Simulation summary

vdW-DF2 gives Ca<sub>2</sub>LuRuO<sub>6</sub> (P4/mmm) (remark: doubtful: it includes the strain energy of another functional's geometry) a formation energy from the elements of -2.53 eV per atom. HSE06 predicts that HfWS<sub>2</sub>Te<sub>2</sub> (P3m1) has a DOS near E<sub>F</sub> (about ±0.2 eV) of 0.174 states/eV per atom. HSE06@PBE predicts that SnZn<sub>5</sub>Te<sub>6</sub> (P3m1) has a computed VBM–CBM gap of 0.99 eV. MACE-MPA-0 (machine-learned potential) gives InBP<sub>2</sub> (P-4m2) a bulk modulus B of 81 GPa. M06-SX gives CaBeP<sub>2</sub>Te<sub>3</sub>Se<sub>3</sub> (P1) a computed VBM–CBM gap of 1.93 eV. r2SCAN+D3(BJ) gives C<sub>2</sub>H<sub>3</sub>P (Cmc2<sub>1</sub>) (at 1.5 gigapascals) an atomic volume of 11.5 Å³ per atom. TM predicts that Ti3Ta2N4 (C2/m) (at 4 GPa) has an atomic volume of 10.7 Å³ per atom. PBEsol+D3 gives ordered GaTe<sub>0.5</sub>S<sub>0.5</sub> (R3m) (-3% uniaxial strain parallel to [1-100]) an atomic volume of 24.9 Å³ per atom. In experiments on unstrained AuCu (P4/mmm), the volume is 14.39 Å³/atom (diffraction). r2SCAN gives L10 AuCu (P4/mmm) (-3% biaxial strain in the (100) plane) an atomic volume of 14.5 Å³ per atom. r2SCAN predicts that InSc<sub>3</sub>STe<sub>5</sub> (Cm) has an electron effective mass of 0.42 mₑ. r2SCAN+D3(BJ) gives C<sub>4</sub>H<sub>9</sub>N<sub>5</sub> (C2/c) an electron effective mass of 3.99 mₑ. PBEsol predicts that U<sub>2</sub>PtC<sub>2</sub> (I4/mmm) has a C<sub>13</sub> of 133.0 GPa, a C<sub>33</sub> of 346.1 GPa, a C<sub>44</sub> of 48.06 GPa, a maximum local spin moment of 0.865 μB, a ν<sub>H</sub> of 0.365 and a speed of sound (longitudinal, polycrystalline) of 4.113 km/s. PBEsol gives Hf3Ga2 (P4/mbm) (+2% biaxial strain in the (001) plane) an atomic volume of 18.7 Å³ per atom. HSE06 predicts that Au<sub>3</sub>AsS<sub>4</sub> (Pmn2<sub>1</sub>) (remark: doubtful: it relaxed to a cell whose proportions differ from the given one's by over 8%) has a formation energy from the elements of 0.04 eV per atom. r2SCAN gives Ba<sub>2</sub>Zn<sub>2</sub>Sn (C2/c) (lattice parameters set to Ba<sub>2</sub>Au<sub>2</sub>Sn values) an avg. NN distance r<sub>NN</sub> of 2.987 Å and an avg. NN distance at the Zn site (10 neighbors) of 3.304 Å. r2SCAN gives MnNi<sub>5</sub>Cu<sub>6</sub> (Immm) an atomic volume of 11.2 Å³ per atom.